tetragonal RhZr2 in I4/mcm, -2.25% equibiaxial strain in (001) by DFT-PBEsol -> volume 19 Å3/atom
cubic Sn2Ir in Fm-3m, external pressure of 4 GPa by DFT-PBEsol -> N(E) within ~0.2 eV of EF 0.402 states/eV per atom, mean Fermi velocity ⟨vF⟩ 7.973 10⁵ m/s
monoclinic NbTa2HfC4 in Cm by DFT-PBEsol -> N(E) within ~0.2 eV of EF 0.298 states/eV per atom
monoclinic ZrHfSr2O6 in C2/m by optB88-vdW -> calculated minimum direct energy gap 3.825 eV
orthorhombic Al3InZn2 in Fmm2 by MACE-MPA-0 (machine-learned potential) -> formation energy 0.1 eV atom⁻¹
hexagonal V2ScN2Br in P-6m2 by AM05 -> volume 13 Å3/atom
tetragonal TlRu2Li in I4/mmm by SevenNet-l3i5 (machine-learned potential) (remark: without LO-TO splitting) -> highest-frequency Γ mode without LO–TO splitting 439 cm⁻¹
orthorhombic GaBNP in Amm2, fixed AlBNP cell by r2SCAN+rVV10 -> average nearest-neighbour interatomic distance 1.770 Å, average distance from the Ga site to the atoms in its nearest-neighbour shell 1.746 Å
orthorhombic ZrHf3C4 in Cmmm, +3% [100] uniaxial strain, lateral dimensions fixed by DFT-PBEsol -> N(E) within ~0.2 eV of EF 0.148 states/eV per atom, uniaxial stress (tension positive) 13.64 GPa
rhombohedral Ba2PCl in R-3m, ε_[11-20] = +0.8%, uniaxial by revPBE+D3(BJ) -> E_strain 0.298 meV/atom, uniaxial stress (tension positive) 0.337 GPa
tetragonal PtAl2 in P4/mmm by vdW-DF-C09 -> formation energy -0.5 eV atom⁻¹; vs experiment: PtAl2 (Fm-3m): formation enthalpy -252 kJ/mol (quoted from the de Boer and Pretorius compilations)
tetragonal SiC3 in P-4m2, +4.5% equibiaxial strain in (001) by PET-MAD-S 1.6+D3(BJ) (machine-learned potential) -> volume 8 Å3/atom
cubic TiHfBaEuO6 in F-43m, fixed EuSrHfTiO6 cell by LAK -> maximum local spin moment 6.449 μ_B
monoclinic Ti3HfSi4 in P2_1/m, ordered, space group P21/m, 40% unlike pairs by DFT-r2SCAN -> volume 15 Å3/atom
ZnCaCl4, sheet, fixed CaCdCl4 cell by r2SCAN+D3(BJ) -> electron affinity 3.6 eV
tetragonal WMoCdBaO8 in I-4 by DFT-PBEsol -> calculated minimum direct energy gap 2.616 eV